Calculated properties

Ga2In3N2As3 (space group R3m) by SevenNet-0 (machine-learned potential) => cell volume per atom 21.8 Å³/atom
fcc Pd by GFN1-xTB (tight binding) => cell volume per atom 15.8 Å³/atom [experiment: volume 14.71 Å³/atom (diffraction)]